Calculated properties

When unstrained Sn (α (gray tin), Fd-3m) is measured, the band gap is 0.0 eV (zero-gap). alpha-Sn (#227) (biaxially strained by +2.4% in the (001) plane, cell otherwise fixed) was studied in DFT (PBEsol), where its calculated band-gap energy equals 0.00 eV.
Within DFT (PBEsol), Mg3ZnSeTe3 (Cm) (-0.75% biaxial strain in the (100) plane) is found to have a calculated band-gap energy of 1.55 eV.
Within WC, Cs3NbO4 (cesium niobium oxide) (#44) is found to have a formation energy per atom of -2.36 eV per atom.
MgRh5 intermetallic (#189) (ε_biax = +2% in the (0001) plane) was studied in r2SCAN meta-GGA, where its cell volume per atom equals 14.4 Å3/atom.
Within HSE06 hybrid DFT, Cu3PSSe3 (Cm) is found to have a calculated minimum direct band gap of 1.504 eV and a direction-averaged hole mass mh (harmonic mean) of 0.365 m₀.
Within PET-OMAD-S (machine-learned potential), Ti6Al3CN2 (#12) (constrained to the Hf6Al3CN2 lattice) (remark: without LO-TO splitting) is found to have a highest phonon wavenumber at q = 0 (without LO–TO splitting) of 605 cm-1.
Measurements on unstrained TeO2 (P41212) find a volume of 14.66 Å³/atom (diffraction). TeO2 (Fdd2) (+1% uniaxial strain along [010]) was studied in HSE06 hybrid DFT, where its cell volume per atom equals 16.2 Å3/atom.
Within r2SCAN meta-GGA, ordered Mg0.25Cd0.75S (#215) is found to have a cell volume per atom of 24.7 Å3/atom.
CaIn2PbCl6 (calcium indium lead chloride) (#146) was studied in PET-MAD-S 1.6 (machine-learned potential), where its bulk modulus B0 equals 19 GPa.
NaSbSe3 (#12) (constrained to the NaPSe3 lattice) was studied in HISS+SOC, where its calculated minimum direct band gap equals 1.740 eV.
Pb2GeSSe2 (#44) was studied in DFT (PBEsol), where its wavenumber of the lowest-lying optical phonon at the Brillouin zone centre (negative if imaginary) equals -78.54 cm-1.
Cd2BiSbO6 (R-3) was studied in PBEsol+U+D3(BJ), where its θD^el equals 387.7 K.
PdPtAgGa intermetallic (#139) (ε_biax = +2% in the (001) plane) was studied in DFT (PBEsol), where its wavenumber of the lowest-lying optical phonon at the Brillouin zone centre (negative if imaginary) equals 81.54 cm-1.
Within DFT (PBEsol), ordered GaAs0.5Sb0.5 (#156) (at 6 GPa) (remark: without LO-TO splitting) is found to have a highest phonon wavenumber at q = 0 (without LO–TO splitting) of 280 cm-1.
Within DFT (PBEsol), YRuCoB2 (yttrium ruthenium cobalt boride) (#119) is found to have a cell volume per atom of 12.8 Å3/atom.
NbMo2CrO6 (niobium molybdenum chromium oxide) (#146) (constrained to the VMo2CrO6 lattice) was studied in r²SCAN+rVV10 (remark: doubtful), where its net magnetization equals 0.10 μ_B/atom.
CrVO4-type GaPO4 (#63) was studied in PET-OMAD-S (machine-learned potential), where its GH equals 75.23 GPa, its polycrystalline Young's modulus (Hill) equals 183.6 GPa, its Poisson's ratio from the Hill-averaged bulk and shear moduli equals 0.220, its speed of sound (longitudinal, polycrystalline) equals 6.914 km/s, its isotropic aggregate VS equals 4.141 km/s and its θD^el equals 625.1 K.
CsOsF6 (R-3) (+3% uniaxial strain along [1-100]) was studied in HSE06 hybrid DFT (remark: doubtful: two programs disagree under PBEsol), where its cell volume per atom equals 20.0 Å3/atom.
Within r2SCAN meta-GGA, Lu2SiGeS2 (#115) is found to have a cell volume per atom of 19.3 Å3/atom.
K3OI (#221) was studied in N12, where its calculated band-gap energy equals 1.12 eV.
HfCrPt4 (Pmmm) (on the lattice of HfMoPt4) was studied in PET-OMat-S (machine-learned potential) (remark: without LO-TO splitting), where its highest phonon wavenumber at q = 0 (without LO–TO splitting) equals 193 cm-1.
TiPtGa (P63/mmc) was studied in MACE-MPA-0 (machine-learned potential) (remark: without LO-TO splitting), where its highest phonon wavenumber at q = 0 (without LO–TO splitting) equals 224 cm-1.
ordered Mg0.25Zn0.75Te (#115) was studied in r2SCAN meta-GGA, where its unit cell dimension a equals 4.375 Å, its c-axis length equals 12.47 Å, its density equals 5.086 g/cm3 and its average distance from each atom to its closest neighbor equals 2.672 Å.
MgAl2Te4 (magnesium aluminum telluride) (#166) was studied in rev-vdW-DF2, where its elastic tensor component C13 equals 10.44 GPa, its elastic tensor component C33 equals 41.26 GPa, its elastic tensor component C44 equals 9.57 GPa and its Poisson's ratio from the Hill-averaged bulk and shear moduli equals 0.274.